Computed values

monoclinic K$_{2}$Al$_{2}$Ti$_{3}$O$_{10}$ [C2/m] / r²SCAN+rVV10 / bulk modulus: 95 GPa
cubic Na$_{6}$NiCl$_{8}$ [Fm$\bar{3}$m] / r²SCAN+U / bulk modulus: 25 GPa
tetragonal LaCdSbO [P4/nmm] / r²SCAN+rVV10 / bulk modulus: 65 GPa
LiBaF3 [Pm-3m] / r2SCAN / bulk modulus: 80 GPa [measured: bulk modulus = 75.9 GPa (powder, equation of state from high-pressure diffraction)]
hexagonal CrIr$_{3}$ [P6$_{3}$/mmc] / r2SCAN / bulk modulus: 313 GPa
triclinic Al(OH)F$_{2}$ [P1] / r2SCAN / bulk modulus: 64 GPa
tetragonal TiNbIn$_{2}$ [P4/mmm] / r2SCAN / bulk modulus: 122 GPa
tetragonal PaCl$_{4}$F [I4/m] / r²SCAN+rVV10 / bulk modulus: 16 GPa
Mn6Zn2N [I4/mmm] / r2SCAN / bulk modulus: 81 GPa
Ni2ZnGa [P4/mmm] / r2SCAN / bulk modulus: 173 GPa
Ti3Ta5Ru8 [Pm-3m] / PBE / bulk modulus: 239 GPa
rhombohedral ScTiN$_{2}$ [R$\bar{3}$m] / PBE / bulk modulus: 238 GPa
rhombohedral KIn(SO$_{4}$)$_{2}$ [R$\bar{3}$] / r2SCAN / bulk modulus: 25 GPa
trigonal Ru$_{2}$CuBe$_{3}$ [P$\bar{3}$m1] / r2SCAN / bulk modulus: 209 GPa
W2FeNiB2 [Pmn21], no spin / r2SCAN / bulk modulus: 349 GPa
triclinic Fe$_{2}$B$_{2}$O$_{5}$ (iron(II) pyroborate) [P$\bar{1}$] / r2SCAN / bulk modulus: 130 GPa